Computed values

Task: estimate the r²SCAN result for TiNi₂Pt₂ (P2/c, No. 13) (2/2 superlattice).
Answer: V/N 13.6 Å^3/atom

When Sr3SiO (Pnma) is measured, the volume is 25.54 Å³/atom (diffraction).
Q: What does PBEsol0 give for cubic antiperovskite Sr₃SiO (Pm3̄m, No. 221)?
A: The V/N is 24.7 Å^3/atom.

Q: What does MACE-MPA-0 (machine-learned potential) give for MoWPt₄Pd₄ (P2/m, No. 10) (1/1 superlattice)?
A: The formation energy per atom is -0.22 eV atom⁻¹.

Task: estimate the B3LYP result for antifluorite Mg₂C.
Answer: optical absorption threshold at 10 per micron 3.529 eV, optical reflectivity at a wavelength of 589 nm 22.13 %, real refractive index (589 nm) 2.777, 589 nm extinction coefficient 0.000, real refractive index (193 nm) 1.686 and 193 nm extinction coefficient 1.512

Task: estimate the r²SCAN result for TiTaCo (Fmmm).
Answer: V/N 15.0 Å^3/atom

Q: What does HSE give for α-MnSe (Fm-3m) (remark: not the ground state)?
A: The largest local spin magnetic moment μ_spin is 4.567 μB.

Q: What does MACE-MPA-0 (machine-learned potential) give for CaYSeS (P4/mmm) (3 + 3 superlattice)?
A: The V/N is 23.5 Å^3/atom.

Task: estimate the r²SCAN result for ZrMnCoPb (F4̄3m, No. 216) (remark: not the ground state).
Answer: DOS within ~0.4 eV of EF 0.845 states/eV per atom, spin polarisation of the electronic states near the Fermi level -71.13 % and largest local spin magnetic moment μ_spin 3.697 μB

Q: What does SevenNet-l3i5 (machine-learned potential) give for Al2Ga2Se3STe2 (Cm) (1 + 1 superlattice)?
A: The V/N is 29.4 Å^3/atom.

Q: What does revTPSS give for CaMgGeSiN4 (I-4) (1 + 1 superlattice)?
A: The computed band-gap energy is 3.06 eV.

Task: estimate the HSE result for PdCuTe₂Se₂ (P2/m, No. 10) (1/1 superlattice).
Answer: formation energy per atom -0.13 eV atom⁻¹

Task: estimate the r²SCAN result for zinc-blende SiGe.
Answer: V/N 21.3 Å^3/atom

Task: estimate the MACE-MPA-0+D3(BJ) (machine-learned potential) result for BaLaNO (R3m, No. 160).
Answer: V/N 19.5 Å^3/atom

Task: estimate the r²SCAN result for InAlPSb (P-4m2).
Answer: V/N 27.3 Å^3/atom

Task: estimate the rev-vdW-DF2 result for AgAuP₂O₄ (Pm, No. 6) (1/1 superlattice).
Answer: formation energy per atom -1.17 eV atom⁻¹

Task: estimate the PBEsol+SOC result for Fe₂Pt₂NiAuCu₂ (P4̄m2, No. 115) (2/2 superlattice).
Answer: total magnetic moment per atom 0.94 Bohr magnetons per atom

Task: estimate the HSE result for La2AgAuO4 (P2) (2 + 2 superlattice).
Answer: formation energy per atom -2.28 eV atom⁻¹

Q: What does r²SCAN give for Mo2IrPt5 (Amm2)?
A: The V/N is 15.2 Å^3/atom.

Q: What does r²SCAN give for Nb2V2CrMoAl2 (Pm) (1 + 1 superlattice) (remark: doubtful)?
A: The average distance d_avg from Mo to the 14 nearest atoms is 2.880 Å and the average distance d_avg from Cr to the 14 nearest atoms is 2.884 Å.

Task: estimate the r²SCAN result for LiYbAg₂SbP (P3m1, No. 156) (1/1 superlattice) (remark: doubtful: the average over energy may be far from the value at the Fermi level itself, and can even change the other way).
Answer: DOS within ~0.4 eV of EF 2.044 states/eV per atom

Task: estimate the GGA-PBEsol result for SrPt₂Ge (R3̄m, No. 166).
Answer: DOS within ~0.4 eV of EF 0.437 states/eV per atom

Task: estimate the PET-MAD-S 1.6 (machine-learned potential) result for ZrTiTe₂ (P6̄m2, No. 187) (1/1 superlattice).
Answer: B0 92 GPa

Task: estimate the GGA-PBEsol result for Sc₂SnS (R3̄m, No. 166).
Answer: formation energy per atom -1.35 eV atom⁻¹

Task: estimate the r²SCAN result for Co₂PtGa₃ (P4/mmm, No. 123).
Answer: unit-cell parameter a 2.776 Å, c lattice constant 9.817 Å, crystal density 11.46 g cm⁻³, mean nearest-neighbour distance 2.517 Å and average distance d_avg from Ga to the 13 nearest atoms 2.661 Å

Task: estimate the PET-OMat-S (machine-learned potential) result for L12 TiRh₃.
Answer: formation energy per atom -0.63 eV atom⁻¹

Task: estimate the GGA-PBEsol result for CaMg₂InO (P4/mmm, No. 123).
Answer: formation energy per atom -1.16 eV atom⁻¹

Task: estimate the HSE12 result for a 2D form of Ca₂In₂S₅ (two monolayers stacked with a 180° twist, sulfur above sulfur).
Answer: computed min. direct gap 2.114 eV

Q: What does PBEsol+D3(BJ) give for CsSnClBr₂ (Amm2, No. 38) (remark: doubtful: it includes the strain energy of another functional's geometry)?
A: The formation energy per atom is -1.53 eV atom⁻¹.

Q: What does DFT-LDA give for K₂Rh₂SeS₃ (Cm, No. 8) (remark: doubtful: it includes the strain energy of another functional's geometry)?
A: The formation energy per atom is -0.96 eV atom⁻¹.

Task: estimate the HSE result for Pd₄Ag₂AlGa (Pmmm, No. 47) (2/2 superlattice).
Answer: V/N 15.3 Å^3/atom

Task: estimate the LAK result for Ru₂CuAl₃ (Cmmm, No. 65).
Answer: computed band-gap energy 0.00 eV

In the lab, NiGa (Pm-3m) shows a volume of 12.02 Å³/atom (diffraction).
Q: What does DFT-LDA give for beta-NiGa?
A: The V/N is 11.5 Å^3/atom.